Computed values

ordered Mg0.75Zn0.25Te in #65, +3% uniaxial strain along [001] by mBJ → theoretical band gap 0.8 eV
ordered Ge0.5Si2.5N4 in #6, +0.75% biaxial strain in the (001) plane by GFN1-xTB (tight binding) → theoretical band gap 3.8 eV
CaAl2HfO6 in #51, Pmma order with 33% unlike pairs by HSE06@PBE → theoretical band gap 5.1 eV
CaIr2 in #227, on the lattice of SrIr2 by SCAN → theoretical band gap 0.0 eV [lab value: unstrained CaIr2 (C15, Fd-3m): band gap = 0 eV (a metal, no gap)]
gadolinium oxytelluride in #139 by GGA-PBE → theoretical band gap 1.1 eV
La2ZnTi3O10 in #119, at 8 GPa by LDA → theoretical band gap 1.9 eV
orthorhombic cesium lead tribromide by r²SCAN → theoretical band gap 3.3 eV
NbW3S7Se in #6, -1% uniaxial strain along [100] by GFN1-xTB (tight binding) → theoretical band gap 0.0 eV
InGa3Te4 in P3m1, +1.5% uniaxial strain along [1-100] by HSE06@PBE → theoretical band gap 0.6 eV
ScGaO3 in #161 by GGA-PBEsol → theoretical band gap 3.9 eV
YCoGa5 in #123, at 6 GPa by BLYP → theoretical band gap 0.0 eV [lab value: YCoGa5 (P4/mmm) at ambient pressure: band gap = 0 eV (a metal, no gap)]
HfSSe in #12, +1.2% shear strain between [010] and [100] by HSE06@PBE → theoretical band gap 1.1 eV